Volume, by material and method

C4H16I4N2O2Pb (P21/c): calculated: r2SCAN+rVV10 13.64 Å³/atom | experiment: 14.02 Å³/atom (293 K, diffraction); 13.91 Å³/atom (173 K, diffraction)
Na3Co(CO3)(PO4) (P21/m): calculated: r2SCAN+U 11.52 Å³/atom | experiment: 11.65 Å³/atom (300 K, diffraction)
ReC4O4Cl (P21/c): calculated: r2SCAN+rVV10 16.01 Å³/atom | experiment: 17.21 Å³/atom (293 K, diffraction)
TlBr2 (Pnna): calculated: HSE06+D3 36.4 Å³/atom; optB86b-vdW 35.63 Å³/atom; r2SCAN+rVV10 35.2 Å³/atom; HSE06 39.58 Å³/atom | experiment: 36.14 Å³/atom (diffraction)
Na3SrB5O10 (P-1): calculated: r2SCAN+rVV10 11.44 Å³/atom; r2SCAN 11.66 Å³/atom | experiment: 11.83 Å³/atom (293 K, diffraction); 11.77 Å³/atom (250 K, diffraction); 11.75 Å³/atom (200 K, diffraction)
Zn3V4(PO4)6 (P-1): calculated: r2SCAN+U 11.01 Å³/atom | experiment: 10.95 Å³/atom (diffraction)
C11H9NO2 (P-1): calculated: r2SCAN+rVV10 9.15 Å³/atom | experiment: 9.81 Å³/atom (193 K, diffraction); 9.81 Å³/atom (150 K, diffraction)
(NH4)2S5 (P21/c): calculated: r2SCAN+rVV10 12.76 Å³/atom | experiment: 13.35 Å³/atom (diffraction)
Na2CrO4 (Cmcm): calculated: r2SCAN 13.52 Å³/atom; LDA+U 12.83 Å³/atom; PBEsol 13.69 Å³/atom; r2SCAN+rVV10 13.25 Å³/atom; the RPA on the volume (on PBEsol's orbitals) 13.84 Å³/atom | experiment: 13.84 Å³/atom (diffraction)
Cs2MoO4 (Pnma): calculated: r2SCAN 27.1 Å³/atom | experiment: 23.15 Å³/atom (diffraction)
MoSi2-type TaNi2: calculated: PBEsol 12.77 Å³/atom; HSE06 12.86 Å³/atom; r2SCAN 12.9 Å³/atom; LDA 12.48 Å³/atom; PBE 13.27 Å³/atom | experiment: 13.11 Å³/atom (diffraction); 13.23 Å³/atom (diffraction)
NaY(SeO3)2 (Pna21): calculated: r2SCAN+rVV10 14.25 Å³/atom; r2SCAN 14.7 Å³/atom | experiment: 14.68 Å³/atom (diffraction)
Au2O(SeO3)2 (Pba2): calculated: r2SCAN+rVV10 14.26 Å³/atom; rev-vdW-DF2 14.75 Å³/atom; HSE06+D3 14.37 Å³/atom; r2SCAN+D4 14.51 Å³/atom; r2SCAN 14.54 Å³/atom | experiment: 14.18 Å³/atom (diffraction)
a-type KCuF3 (I4/mcm): calculated: PBE 14.22 Å³/atom; HSE06 13.84 Å³/atom | experiment: 13.49 Å³/atom (diffraction); 13.48 Å³/atom (diffraction)
Li4Pr3Ge4 (Immm): calculated: r2SCAN 20.69 Å³/atom | experiment: 20.36 Å³/atom (200 K, diffraction)
(NH4)2HPO4 (P21/c): calculated: r2SCAN+rVV10 8.07 Å³/atom | experiment: 8.52 Å³/atom (diffraction)